First-principles data

| Formula | Space group | System | lab value | Functional | Remark | Result |
|---|---|---|---|---|---|---|
| orthorhombic ordered TaAs0.5P0.5 | Imm2, #44 | - | - | PBEsol | - | formation energy from the elements -0.8 eV atom⁻¹ |
| MnP-type PdSi | Pnma | (010) surface, 6.9 Å film | bulk PdSi (B31, Pnma): band gap 0 eV (a metal, no gap) | PBE | - | computed VBM–CBM gap 0.0 eV |
| KBiS2 | R-3m | neutral Cu interstitial, 28-atom cell, from the pure elements | - | PET-OMat-S (machine-learned potential) | - | formation enthalpy 1.1 eV |
| monoclinic ordered Ga0.8Al0.2Sb | Cm, #8 | neutral Al-on-Ga antisite (Al_Ga) (site 4 of 4), 30-atom host supercell, chemical potentials taken from the elemental phases | - | PBE | doubtful | formation enthalpy 0.0 eV |
| N1 Nb1 | - | (11-20)-oriented slab, ≈7-Å-thick layer | - | HSE06 | - | computed VBM–CBM gap 0.0 eV |
| L12 PtNi3 | Pm-3m, #221 | (111) slab, 6.2-Å-thick slab | - | PBE | - | electronic density of states near the Fermi level (within about 0.2 eV) 1.770 states/eV per atom; spin polarisation in the vicinity of the Fermi level -72.43 %; highest spin magnetic moment among all atomic sites 0.808 μ_B |
| rhombohedral ordered ScAl0.75Ga0.25O3 | R3, #146 | - | - | SevenNet-l3i5 (machine-learned potential) | - | incompressibility 193 GPa |
| double perovskite Cs2AgInBr6 | Fm-3m | neutral Ag-on-In antisite, 40-atom cell | undoped Cs2AgInBr6 (Fm-3m): optical gap 2.36 eV (powder, diffuse reflectance) | LDA | doubtful | computed widest band gap in the vicinity of the Fermi level 0.318 eV |